Computed values

## CdF₂ (cadmium fluoride) (space group P4₂/mnm, #136)
PET-OMAD-S (machine-learned potential) results
mean atomic volume: 15.3 Å3/atom
experiment: CdF2 (Fm-3m): volume 13.03 Å³/atom (diffraction)